Calculations on ZnCs₄Sb₂ (R-3m) with PBEsol yield an elastic Debye temperature of 97.86 K. Calculations on KNaCu2Br4 (I222) with PBEsol yield a static dielectric constant of 7.2. Calculations on SrMgNH (R3m) with PET-OMAD-S (machine-learned potential) (remark: without LO-TO splitting) yield a highest zone-center phonon frequency of 787 cm-1. Calculations on Ba3MgO (Pm-3m) (-1% biaxial strain in the (001) plane) with SOGGA (remark: without LO-TO splitting) yield a highest zone-center phonon frequency of 145 cm-1. Calculations on ZrRu (R-3m) with PET-OMAD-S (machine-learned potential) yield a Poisson's ratio (Hill average) of 0.316, a longitudinal speed of sound in a polycrystal of 5.500 km/s, a transverse speed of sound in a polycrystal of 2.854 km/s and an elastic Debye temperature of 371.0 K. With HSE06, we obtain for Mo₃V (P4/mmm) a density of states within about 0.2 eV of the Fermi level of 0.403 states/eV per atom, a mean Fermi velocity of 7.183 10⁵ m/s, a shear modulus (Hill average) of 120.1 GPa, a Young's modulus (Hill average) of 314.1 GPa, an elastic constant C11 of 420.4 GPa and an elastic constant C12 of 240.2 GPa. With r²SCAN+SOC, we obtain for GdTeF (P4/nmm) a largest spin moment on one atom of 6.737 μB and a largest orbital moment on one atom, in size of 0.014 μB. With PET-MAD-S 1.6+D3(BJ) (machine-learned potential), we obtain for Cd₂SrF₆ (P-31m) a shear modulus (Hill average) of 16.01 GPa, a Young's modulus (Hill average) of 44.09 GPa, an elastic constant C11 of 93.62 GPa, an elastic constant C12 of 65.45 GPa, an elastic constant C13 of 55.98 GPa and an elastic constant C33 of 53.24 GPa. Calculations on TaHfB₄ (Immm) with PBEsol yield a longitudinal speed of sound in a polycrystal of 7.133 km/s, a transverse speed of sound in a polycrystal of 4.464 km/s and an elastic Debye temperature of 695.1 K. Calculations on PtMoZr₂ (Fm-3m) with r²SCAN+rVV10+SOC yield a volume of 18.1 Å³/atom. Calculations on AgPdPtSi (P4mm) with PET-OMat-S (machine-learned potential) yield a lowest optical phonon at the zone centre (negative if imaginary) of 61.87 cm⁻¹. Calculations on ScY₃Sr₂O₈ (Pmn2₁) with r²SCAN+D3(BJ)-ATM (remark: doubtful: it includes the strain energy of another functional's geometry) yield a formation energy of -3.68 eV/atom. With SevenNet-0 (machine-learned potential), we obtain for WLaMgCaO₆ (Cm) a lowest optical phonon at the zone centre (negative if imaginary) of 59.08 cm⁻¹. Calculations on ZrO2 (P42/nmc) (+2% biaxial strain in the (100) plane) with DD-r²SCANH yield a theoretical smallest direct gap of 6.243 eV. Measurements on ZrO2 (tetragonal, P42/nmc) find a smallest direct gap of 5.87 eV (film, nanostructure, 5 nm layers in Al2O3 nanolaminate, Al2O3 absorption subtracted, optical transmission and reflection). With AM05, we obtain for triclinic copper tungstate (remark: not the ground state; doubtful: the run may have ended in a false, metastable or unconverged electronic or spin state) a density of states within about 0.4 eV of the Fermi level of 0.409 states/eV per atom and a largest spin moment on one atom of 0.000 μB. Measurements on it find an ordered moment of 0.67 μB (triclinic cuproscheelite, for Cu). Calculations on GaRh₃CaGe (P-6m2) with PBEsol yield a lowest optical phonon at the zone centre (negative if imaginary) of 62.30 cm⁻¹. With r2SCAN, we obtain for Rb2SeI4 (I4/mmm) a theoretical band gap of 1.71 eV. With r2SCAN, we obtain for ordered In₀.₂Al₀.₈Sb₀.₂As₀.₈ (Imm2) ((001)-plane biaxial strain: +1.5%) a longest distance from As to its first shell of neighbours of 2.635 Å and a strain normal to the (001) plane of -1.503 %. With HSE06, we obtain for GaPdZrMg (F-43m) (remark: doubtful: it includes the strain energy of another functional's geometry) a formation energy of -0.65 eV/atom. Calculations on GaRhIrTi (I-4m2) with SOGGA yield a density of states within about 0.2 eV of the Fermi level of 0.263 states/eV per atom and a mean Fermi velocity of 6.785 10⁵ m/s. With HSE06, we obtain for AlTi₂ (P6₃/mmc) a formation energy of -0.35 eV/atom. Calculations on CdTlAsCl₆ (P312) (in the unit cell of TlCdSbCl₆) with DD-PBE0 yield a theoretical smallest direct gap of 4.949 eV. With PBEsol, we obtain for Sn₂InAu (P4/mmm) an elastic constant C44 of 16.46 GPa, a Poisson's ratio (Hill average) of 0.413, a longitudinal speed of sound in a polycrystal of 2.716 km/s, a transverse speed of sound in a polycrystal of 1.043 km/s and an elastic Debye temperature of 122.7 K. With MACE-MPA-0 (machine-learned potential), we obtain for CsC₈ (cesium graphite) (P6/mmm) a formation energy of -0.17 eV/atom. In the lab, CsC8 (phase not stated) shows a formation enthalpy of -20.2 kcal/mol (298 K). Calculations on ordered Hg₀.₂Zn₀.₈Te (I-4m2) (+2.4% [100]/[001] shear strain) with r2SCAN yield a lowest optical phonon at the zone centre (negative if imaginary) of 23.93 cm⁻¹. Calculations on InB4AsSb4 (R3m) with AM05 yield a density of states within about 0.2 eV of the Fermi level of 0.226 states/eV per atom. With LDA, we obtain for GaFe₂C (C2/m) (remark: not the ground state) a net magnetic moment of 0.43 μB/atom. Calculations on Zr₃S₃Se₂Te (P3m1) ((0001)-plane biaxial strain: -2.4%) with r²SCAN+D3(BJ) yield a lattice constant a of 3.662 Å, a lattice constant c of 18.62 Å, a density of 5.033 g/cm³, a mean distance to the nearest neighbour of 2.625 Å, a shortest distance from Se to its first shell of neighbours of 2.639 Å and a longest distance from Se to its first shell of neighbours of 2.681 Å. With PBEsol, we obtain for L21 SnCo₂Mn ((001)-plane biaxial strain: +1.5%) a density of states within about 0.2 eV of the Fermi level of 0.342 states/eV per atom, a mean Fermi velocity of 5.186 10⁵ m/s, a spin polarisation near the Fermi level of 79.06 %, a largest spin moment on one atom of 3.165 μB, an energy relative to the unstrained cell of 3.888 meV/atom and a mean in-plane stress, positive in tension of 3.368 GPa. In the lab, unstrained SnCo2Mn (L2_1, Fm-3m) shows an ordered moment of 3.6 μB (for Mn). Calculations on Ta8AlGaGe2 (P422) (+2.4% biaxial strain in the (001) plane) with r2SCAN yield a volume of 17.3 Å³/atom. With r²SCAN+D3(BJ), we obtain for ordered Al₀.₇₅Ga₀.₂₅P₀.₅As₀.₅ (Amm2) (uniaxial [100] strain of -1.6%) an energy relative to the unstrained cell of 2.297 meV/atom and a uniaxial stress, positive in tension of -2.169 GPa. Calculations on Al₃PdY₃Si₂ (P-62m) with PBEsol yield a density of states within about 0.2 eV of the Fermi level of 0.398 states/eV per atom, a shear modulus (Hill average) of 67.81 GPa, a Young's modulus (Hill average) of 166.6 GPa, an elastic constant C11 of 168.0 GPa, an elastic constant C12 of 67.09 GPa and an elastic constant C13 of 65.54 GPa.